First-principles data

Compound, Space group, Case, Functional, Volume per atom [Å3/atom], expt.
A-type Y₂O₃, -, "ε_[11̄00] = +1.5%, uniaxial", PET-MAD-S 1.6 (machine-learned potential), 14, unstrained Y2O3 (Ia-3): volume 14.89 Å³/atom (diffraction)
Ga₃AlO₄, "P1, No. 1", -, vdW-DF2, 17, -
SnHf₃O₈, "I4̄2m, No. 121", -, PBEsol, 11, -
ZnErAsO, "R3̄m, No. 166", -, SevenNet-0 (machine-learned potential), 17, -
YLi₂O₆I, "R3̄, No. 148", -, SevenNet-0+D3(BJ) (machine-learned potential), 12, -
CuRhMg₄, "I422, No. 97", -, MACE-MPA-0 (machine-learned potential), 19, -
HfNa₂Cs₂Se₃S, "P1, No. 1", -, PBEsol, 37, -
Ru, -, "ε_[11̄00] = +1%, uniaxial", EAM (force field), 14, unstrained Ru (P63/mmc): volume 13.57 Å³/atom (diffraction)
CrB-type VB, -, "ε_[010] = -0.8%, uniaxial", PET-OMAD-S (machine-learned potential), 9, "unstrained VB (Cmcm): volume 9.16 Å³/atom (295 K, diffraction)"
Ti₄C₅, "I4/m, No. 87", -, r2SCAN, 11, -
scheelite WSrO₄, -, -, LDA, 14, -
RbBC, P63/mmc, -, PBEsol, 13, -
WTa₅, "P4/mmm, No. 123", -, HSE06, 18, -
Mo2IrSi3, P4/mmm, -, TM, 13, -
AlGa₂Ti, "I4/mmm, No. 139", -, WC, 15, -
SnBa₄SiTe₈, "Pm, No. 6", -, r²SCAN+rVV10, 38, -
AlNbO4, P2/c, -1% biaxial strain in the (100) plane, PBEsol, 10, -
SnSi₇, "P4̄m2, No. 115", ε_biax = +2.4% in the (001) plane, r2SCAN, 22, -
HgSnSe, P3m1, -, AM05, 27, -
Ag2AlBS4, I-4, -, r2SCAN, 19, -
BaCuSn3, I4mm, -1% biaxial strain in the (100) plane, MACE-MPA-0 (machine-learned potential), 27, -
hcp Au, "P6₃/mmc, No. 194", -, PBEsol, 17, volume 17.77 Å³/atom (diffraction)
Ru₃NiZn₂Ca₄, "Cm, No. 8", -, PBEsol, 20, -
Al₂GaFe₃, "P4/mmm, No. 123", ε_biax = -1.2% in the (001) plane, HSE06, 13, -